DFT results

According to TM, LaY2InO (P4/mmm) has a DOS near E$_F$ (about ±0.4 eV) of 0.677 states/eV per atom.
According to DFT (PBEsol), Co substituting for Ru (site 1 of 2) in 9R-BaRuO3 (R-3m) (16.7% Co) has a DOS near E$_F$ (about ±0.4 eV) of 0.517 states/eV per atom, a near-E$_F$ spin polarization of 4.58 %, a total spin magnetic moment of the cell of 2.331 μ_B and a highest spin magnetic moment among all atomic sites of 0.790 μ_B.
According to PET-OMat-S (machine-learned potential), SrLaTeSe (R3m) has a bulk modulus of 47 GPa.
At the DFT (PBEsol) level, Ag substituting for Sr in scheelite-type SrMoO4 (I41/a) (1 in 4) shows a substitutional energy of 8.6 eV.
According to DFT (PBEsol), La$_3$Pt$_2$AuIn$_3$ (P-62m) has a cell volume per atom of 24 Å^3/atom.
According to r2SCAN+SOC, silicon incorporated on the arsenic sublattice (Si$_\text{As}$) (4-fold site) in Ca$_2$AgCu$_4$As$_3$ (C222) (1 of 9 replaced) has a DOS near E$_F$ (about ±0.4 eV) of 0.291 states/eV per atom.
According to optPBE-vdW, neutral silicon on the germanium site (Si$_\text{Ge}$) in GeSi$_8$C (Cm) (60-atom supercell) has a computed highest occupied to lowest unoccupied eigenvalue gap of 0.000 eV.
According to r2SCAN meta-GGA, Sr$_2$Cu$_2$CoO$_2$S$_2$ (I4/mmm) (remark: doubtful: the run may have ended in a false, metastable or unconverged electronic or spin state) has a DOS near E$_F$ (about ±0.2 eV) of 0.242 states/eV per atom, a near-E$_F$ spin polarization of -75.84 % and a highest spin magnetic moment among all atomic sites of 2.017 μ_B. Experimentally, it has an ordered moment of 3.81 μB (for Co, powder neutron diffraction).
At the MGGAC level, the (100) surface of WTiSiGe3 (C2) (8.4 Å film) shows a work function φ of 4.7 eV.
According to HISS, a (100) slab of K$_2$LiScCl$_6$ (I4/m) (13.8-Å-thick slab) has a computed energy gap of 5.7 eV.
At the r2SCAN meta-GGA level, cadmium incorporated on the magnesium sublattice (Cd$_\text{Mg}$) in MgYAu$_2$ (Fm-3m) (1 of 8 replaced) shows a lattice constant a of 6.899 Å, an average distance from the dopant site to its 8 nearest neighbors of 3.055 Å and a relative change in volume per atom of 0.163 %.
At the r2SCAN+rVV10 level, manganese incorporated on the nickel sublattice (Mn$_\text{Ni}$) (next to 6 Co, 4 Cr and 2 Ni) in Cr$_2$Co$_3$Ni$_3$ (Pmmm) (1 of 12 replaced) shows a DOS near E$_F$ (about ±0.4 eV) of 1.173 states/eV per atom, a near-E$_F$ spin polarization of 24.60 %, a total spin magnetic moment of the cell of 35.19 μ_B and a highest spin magnetic moment among all atomic sites of 3.004 μ_B.
At the r2SCAN meta-GGA level, a (001) slab of Pd$_3$AuZn (C2/c) (4.5-Å-thick slab) shows an avg. NN distance r$_{NN}$ of 2.671 Å, a vertical distance between the film's topmost and bottommost nuclei of 2.544 Å and a minimum atomic pair distance r$_{min}$ of 2.627 Å.
At the PET-OMat-S (machine-learned potential) level, Y2Zr2N3 (C2/m) shows a cell volume per atom of 16 Å^3/atom.
At the vdW-DF3-opt2 level, ordered Ba$_{0.5}$Sr$_{0.5}$Ga$_2$O$_4$ (P-31m) shows a computed widest DOS gap near the Fermi level E$_F$ of 2.772 eV and a computed highest occupied to lowest unoccupied eigenvalue gap of 2.772 eV.
At the PBEsol+DMFT level, a (110) film of VRu (about 13 Å thick) shows a largest long-lived d-shell local moment in the paramagnetic state of 0.581 μ_B, a largest instantaneous d-shell moment m$_{inst}$ of 2.026 μ_B and a quasiparticle mass enhancement of 1.360.
At the r2SCAN meta-GGA level, a (110) slab of CrFeSi (F-43m) (5.6-Å-thick slab) (remark: doubtful) shows a work function φ of 4.6 eV.
According to HSE06 hybrid DFT, a (100) slab of YBiV$_2$O$_8$ (I-4m2) (3.6-Å-thick slab) has a computed minimum direct energy gap of 4.745 eV. Experimentally, bulk Bi0.5Y0.5VO4 (alloy, I41/amd) has a band gap of 2.7 eV (diffuse reflectance onset).
At the DFT (PBEsol) level, the (001) surface of YbNi4P2 (P42/mnm) (7.1 Å film) shows a surface energy per unit area of 2.1 J m⁻².
At the HSE06 hybrid DFT level, a (101) slab of MgSc$_4$Zr (P4/mmm) (12.4-Å-thick slab) shows a DOS near E$_F$ (about ±0.2 eV) of 0.948 states/eV per atom.
At the vdW-DF2 level, neutral lithium on the ruthenium site (Li$_\text{Ru}$) in LiSc$_2$RuO$_6$ (P2$_1$/c) (40-atom supercell) (remark: not the ground state) shows a total spin magnetic moment of the cell of 5 μ_B and a highest spin magnetic moment among all atomic sites of 1.246 μ_B.
At the DFT (PBEsol) level, the (010) surface of W2GeSi3 (P21/m) (9.1 Å film) shows a surface energy per unit area of 2.4 J m⁻².
According to PET-OMAD-S+D3(BJ) (machine-learned potential), a neutral Al vacancy (site 1 of 2) in In3AlAs4 (Pm) (32-atom cell, from the pure elements) has an energy of formation of 3.3 eV.
According to DFT (PBEsol), the (100) surface of Cd5S2Te3 (Imm2) (8.8 Å film) has a surface energy per unit area of 0.3 J m⁻².
At the r2SCAN meta-GGA level, iron incorporated on the cobalt sublattice (Fe$_\text{Co}$) in cubic Laves phase HfCo$_2$ (1 of 16 replaced) shows a DOS near E$_F$ (about ±0.4 eV) of 0.752 states/eV per atom, a near-E$_F$ spin polarization of -27.94 %, a total spin magnetic moment of the cell of 17.29 μ_B and a highest spin magnetic moment among all atomic sites of 2.450 μ_B.
At the DFT (PBEsol) level, a neutral vacancy on the cobalt sublattice (V$_\text{Co}$) (9-fold site) in Sc$_3$Co$_2$In$_4$ (P-6) (vs. pure elements, 27 atoms/cell) shows an energy of formation of 1.3 eV.
According to r2SCAN meta-GGA, magnesium incorporated on the gallium sublattice (Mg$_\text{Ga}$) (site 1 of 4) in Ga$_4$N$_2$PAs (Pm) (1 of 16 replaced) has a substitutional energy of 0.2 eV.
According to DFT (PBEsol), a neutral vacancy on the indium sublattice (V$_\text{In}$) (site 3 of 6) in ordered InAs$_{0.5}$Sb$_{0.5}$ (Pm) (vs. pure elements, 24 atoms/cell) has an energy of formation of 2.2 eV.
According to r2SCAN meta-GGA, a 2D sheet of ZrSn$_2$S$_2$Se$_4$ has a lattice constant a of 3.771 Å, a cell parameter along the b axis of 19.79 Å and a thickness excluding van der Waals radii of 3.284 Å.
According to r2SCAN meta-GGA, a neutral vacancy on the silver sublattice (V$_\text{Ag}$) in Pd$_3$AgCu$_2$ (P4/mmm) (vs. pure elements, 24 atoms/cell) has an energy of formation of 1.7 eV.
According to EAM (force field), the (110) surface of Pt3Au (Pmmm) (9.1 Å film) has a surface energy per unit area of 1.1 J m⁻².
At the DFT (PBEsol) level, the (110) surface of DyHg (Pm-3m) (5.2 Å film) shows a DOS near E$_F$ (about ±0.2 eV) of 4.265 states/eV per atom, a near-E$_F$ spin polarization of -77.48 % and a highest spin magnetic moment among all atomic sites of 4.517 μ_B.